Calculations on the (10-10) surface of NbV2 [P63/mmc] (8.7 Å film) with DFT-HSE06 yield a theoretical bandgap of 0.00 eV. With DFT-PBEsol, we obtain for La2PtAs2(10-10) surface [P63/mmc] (3.8 Å thick film) (remark: doubtful: the gap is so narrow that the bands may be crossed or inverted) a theoretical direct band gap of 0.259 eV. With DFT-HSE06, we obtain for an In substitutional on Cu (InCu) in MgMnCu2S4 [I-42m] (1 out of 8) a net μ_spin per cell of 14 μ_B and a largest atomic spin magnetic moment of 3.936 μ_B. With BEEF-vdW, we obtain for TaMoO4 [Cmmm] a density of states within about 0.2 eV of the Fermi energy of 0.615 states/eV per atom. Calculations on CaGaAsO [P63mc] with DFT-PBEsol (remark: doubtful: two programs disagree under PBEsol) yield a CBM effective mass of 0.13 m0. With DFT (LDA), we obtain for neutral interstitial Li (Li_i) in CsAgPbF6 [P312] (pure-element reservoirs, 27-atom supercell) (remark: doubtful: it includes the strain energy of another functional's geometry) a formation enthalpy of -2.80 eV. With DFT-r2SCAN, we obtain for the (110) surface of NiCu4Al5 [P4/mmm] (8.3 Å film) a theoretical bandgap of 0.00 eV. Calculations on a B substitutional on N (BN) (site 1 of 6) in HfTi7Al2N6 [P3m1] (5.56% B substitution) with DFT-HSE06 yield a theoretical energy gap between occupied and unoccupied states of 0.000 eV. With DFT-PBEsol, we obtain for SrY2Te4(110) surface [Cmcm] (8.3 Å thick film) a surface energy per unit area of 0.49 J/m². Calculations on CrAl [Pnma] with MGGAC (remark: doubtful) yield a largest atomic spin magnetic moment of 2.676 μ_B. With DFT-HSE06, we obtain for a B substitutional on Ga (BGa) (site 2 of 2) in Ga4AlN5 [Imm2] (12.5% B substitution) a theoretical largest Eg near the Fermi energy of 3.717 eV and a theoretical energy gap between occupied and unoccupied states of 3.717 eV. When Al0.2Ga0.8N (alloy, P63mc) is measured, the band gap is 3.81 eV (film, photoluminescence peak). With DFT-PBEsol, we obtain for K2VCl3F [Immm] (remark: not the ground state) a magnetic moment of 0.43 μB per atom. With DFT-r2SCAN, we obtain for a slab model of the (100) surface of SrCuO2 (thickness ~9 Å, Ni replacing the outermost Cu atoms) (remark: doubtful: the cells may be in different spin or electronic states, so their differences needn't come from the stated change) an electron work function of 2.87 eV. Calculations on Pt4B(0001) surface [R-3m] (5.3 Å thick film) with DFT-r2SCAN yield a mean NN distance of 2.293 Å, a slab thickness d between the centres of the outermost atoms of 2.958 Å and a shortest nearest-neighbor distance of 2.181 Å. Calculations on MgCdPt4Ga2 [Cmmm] with r2SCAN+rVV10 yield a formation energy of -0.62 eV/atom. With r2SCAN+D3(BJ), we obtain for Ti3NbAl6Pt6 [Pmm2] a formation energy of -0.77 eV/atom. With DFT-r2SCAN, we obtain for a Sb substitutional on As (SbAs) in BaNbNiAs2 [I-4m2] (1 out of 10) a ΔE_sub of 0.96 eV. With DFT-HSE06, we obtain for a slab model of the (10-10) surface of Na3Sr3Sb2Bi (roughly 14 angstroms thick, using the ordered phase's crystallographic axes, outermost strontium atoms replaced by europium) a magnetic moment of 0.78 μB per atom. Calculations on La2Au6Al(11-20) surface [P-3m1] (12.5 Å thick film) with r2SCAN+SOC yield a density of states within about 0.2 eV of the Fermi energy of 0.430 states/eV per atom. With DFT-r2SCAN, we obtain for CaSn2Se3 [C2/m] a shortest nearest-neighbor distance of 2.977 Å. Calculations on Ag2TeI6 [R-3] with HSE06+D3 (remark: doubtful) yield a mh* (harmonic average over directions) of 0.765 m0. With DFT-PBEsol, we obtain for YPdBi2(100) surface [P4/nmm] (4.6 Å thick film) (remark: doubtful) a density of states within about 0.2 eV of the Fermi energy of 0.614 states/eV per atom. With optB88-vdW, we obtain for a neutral Te-on-Nb antisite (TeNb) in ZrNbTe4 [P-3m1] (pure-element reservoirs, 24-atom supercell) (remark: doubtful: it includes the strain energy of another functional's geometry) a formation enthalpy of 3.12 eV. Calculations on the (10-11) surface of Mn3Ge [P63/mmc] (12.0 Å film) with DFT-r2SCAN yield a theoretical bandgap of 0.00 eV. In the lab, bulk Mn3Ge (phase not stated) shows a band gap of 0 eV (a metal, no gap).